{"compound": "YAlHfN2", "space_group": "C2/m", "method": "HSEsol", "remark": "doubtful: it includes the strain energy of another functional's geometry", "energy of mixing from Al2HfN2 and Y2HfN2 in the R-3m structure [meV/atom]": -55.77}
{"compound": "Ni5Ta", "space_group": "F-43m", "system": "-2.4% uniaxial strain along [111]", "method": "EAM (force field)", "lowest optical phonon at the zone centre (negative if imaginary) [cm⁻¹]": -31.94}
{"compound": "lutetium orthovanadate (LuVO4)", "space_group": "I4_1/a", "system": "on the lattice of ScVO4", "experiment": "unstrained LuVO4 (I41/amd): band gap 3.87 eV (luminescence excitation spectra)", "method": "DD-r2SCANH", "calculated smallest direct gap [eV]": 4.778}
{"compound": "CdZnPbBeS4", "space_group": "I-4", "method": "r²SCAN", "electron effective mass [electron masses]": 0.52}
{"compound": "ZrCdNAs", "space_group": "R-3m", "method": "LDA", "remark": "doubtful: it includes the strain energy of another functional's geometry", "formation energy [eV per atom]": -0.86}
{"compound": "Nb5Ti2", "space_group": "R-3m", "method": "HSE", "volume [Å³ per atom]": 17.6}
{"compound": "PtV", "space_group": "P4/mmm", "system": "+1% uniaxial strain along [001]", "method": "r²SCAN", "density of states within about 0.2 eV of the Fermi level [states/eV per atom]": 0.627, "mean Fermi velocity [10⁵ m/s]": 4.935, "energy relative to the unstrained cell [meV/atom]": 1.678, "uniaxial stress, positive in tension [GPa]": 3.819}
{"compound": "Al2CdTe4", "space_group": "I422", "method": "rev-vdW-DF2", "remark": "without LO-TO splitting", "highest zone-center phonon [cm⁻¹]": 332}